{"formula": "alpha-AgGaO2", "sg": "R-3m", "case": "Br substituting for O, 1 in 14", "xc": "HSE", "calculated widest DOS gap near the Fermi level E_F [eV]": 1.517, "calculated ε(lowest unoccupied) − ε(highest occupied) [eV]": 0.000, "experiment": "undoped AgGaO2 (α, delafossite, R-3m): band gap = 2.38 eV"}
{"formula": "Mg2Cd5Te7", "sg": "R3m", "xc": "HSE", "calculated widest DOS gap near the Fermi level E_F [eV]": 1.845, "calculated ε(lowest unoccupied) − ε(highest occupied) [eV]": 1.845}
{"formula": "In2GaAl3As6", "sg": "P1", "case": "Si substituting for Ga, 1 in 4", "xc": "GGA-PBEsol", "calculated widest DOS gap near the Fermi level E_F [eV]": 0.561, "calculated ε(lowest unoccupied) − ε(highest occupied) [eV]": 0.000}
{"formula": "Fr2RbSb", "sg": "P63/mmc", "xc": "HSE", "calculated widest DOS gap near the Fermi level E_F [eV]": 0.301, "calculated ε(lowest unoccupied) − ε(highest occupied) [eV]": 0.301}
{"formula": "monoclinic Ag1 Cs2 Nb1 Se4", "sg": "C2/c", "xc": "DD-r²SCANH", "calculated widest DOS gap near the Fermi level E_F [eV]": 3.530, "calculated ε(lowest unoccupied) − ε(highest occupied) [eV]": 3.530}
{"formula": "rhombohedral Al1 In1 O3", "sg": "R3", "case": "Si incorporated on the Al sublattice (Si_Al) (site 2 of 2), 1 in 8", "xc": "HSE", "calculated widest DOS gap near the Fermi level E_F [eV]": 3.899, "calculated ε(lowest unoccupied) − ε(highest occupied) [eV]": 0.000}
{"formula": "monoclinic Hf1 K2 Se4 Sn1", "sg": "P2/m", "case": "Ga incorporated on the Sn sublattice (Ga_Sn), 1 in 4", "xc": "HSE", "calculated widest DOS gap near the Fermi level E_F [eV]": 0.227, "calculated ε(lowest unoccupied) − ε(highest occupied) [eV]": 0.000}
{"formula": "trigonal Mg3 Nb6 O11", "sg": "P3̄m1", "xc": "HSEsol", "calculated widest DOS gap near the Fermi level E_F [eV]": 1.174, "calculated ε(lowest unoccupied) − ε(highest occupied) [eV]": 1.174}
{"formula": "monoclinic Ba₂CuSi₂O₇", "xc": "DD-RSH-CAM", "remark": "doubtful", "calculated widest DOS gap near the Fermi level E_F [eV]": 7.191}
{"formula": "cubic N2 Si1", "sg": "Pa3̄", "xc": "r²SCAN0", "calculated widest DOS gap near the Fermi level E_F [eV]": 8.081, "calculated ε(lowest unoccupied) − ε(highest occupied) [eV]": 8.081}
{"formula": "HfGe4SiN8", "sg": "R3m", "xc": "GGA-PBEsol", "calculated widest DOS gap near the Fermi level E_F [eV]": 1.434, "calculated ε(lowest unoccupied) − ε(highest occupied) [eV]": 1.434}
{"formula": "tetragonal Cd2 Mg1 S4 Zn1", "sg": "I4̄", "case": "neutral Zn on the Cd site (Zn_Cd) (site 2 of 2), 32-atom cell", "xc": "HSE", "calculated widest DOS gap near the Fermi level E_F [eV]": 2.932, "calculated ε(lowest unoccupied) − ε(highest occupied) [eV]": 2.932}
{"formula": "wolframite-type ScNbO₄", "case": "Mo incorporated on the Nb sublattice (Mo_Nb), 1 in 4", "xc": "HSE", "calculated widest DOS gap near the Fermi level E_F [eV]": 2.165, "calculated ε(lowest unoccupied) − ε(highest occupied) [eV]": 2.087, "net spin magnetisation per cell [Bohr magnetons]": 1, "largest atomic spin magnetic moment [Bohr magnetons]": 0.551, "experiment": "undoped ScNbO4 (monoclinic wolframite-type, P2/c): band gap = 4.8 eV (powder, UV-vis diffuse reflectance)"}
{"formula": "kesterite Cu₂ZnGeTe₄", "xc": "r²SCANh", "remark": "doubtful", "calculated widest DOS gap near the Fermi level E_F [eV]": 0.599}
{"formula": "monoclinic O2 Si1", "sg": "C2/c", "xc": "LDA", "calculated widest DOS gap near the Fermi level E_F [eV]": 5.549, "calculated ε(lowest unoccupied) − ε(highest occupied) [eV]": 5.549, "experiment": "O2 Si1 (amorphous, fused silica): band gap = 8.9 eV"}
{"formula": "Cs3RbCd2Pb2", "sg": "Pm", "case": "Bi substituting for Pb (8-fold site), 1 in 8", "xc": "HSE", "calculated widest DOS gap near the Fermi level E_F [eV]": 0.366, "calculated ε(lowest unoccupied) − ε(highest occupied) [eV]": 0.000}